First-principles data

| Crystal | Space group | System | Functional | Remark | Result | measured |
|---|---|---|---|---|---|---|
| rocksalt aluminium nitride | - | -3% biaxial strain in the (001) plane, other dimensions held | PBEsol+D3(BJ) | - | strain energy 35.03 meV per atom; mean in-plane normal stress in the tension-positive convention -24.02 GPa | - |
| SnMgO₂ | No. 129 | - | HSE06@PBE | - | computed VBM–CBM gap 2.77 eV | - |
| Ru₂WN₃ | No. 187 | - | PET-OMat-S (machine-learned potential) | without LO-TO splitting | highest optical phonon frequency at Γ 651 cm^-1 | - |
| Ta₂SrBaO₆ | No. 123 | -1.6% uniaxial strain along [100] | DFT (PBEsol) | - | strain energy 3.498 meV per atom; tension-positive uniaxial stress -5.487 GPa | - |
| SnTiSr₂O₆ | No. 123 | - | DFT (PBEsol) | - | computed VBM–CBM gap 1.90 eV | - |
| Mg₃SSe₂ | No. 156 | -1.5% uniaxial strain along [11-20] | r2SCAN meta-GGA | - | computed min. direct gap 3.206 eV | - |
| vacancy-ordered double perovskite Cs2SnCl6 | Fm-3m | - | PET-OMat-S (machine-learned potential) | without LO-TO splitting | highest optical phonon frequency at Γ 280 cm^-1 | highest zone-centre phonon 308 cm⁻¹ (vacancy-ordered double perovskite, powder, Raman spectroscopy) |
| Zn₃HgMgTe₅ | No. 160 | - | DFT (PBE) | - | average electron effective mass 0.05 mₑ | - |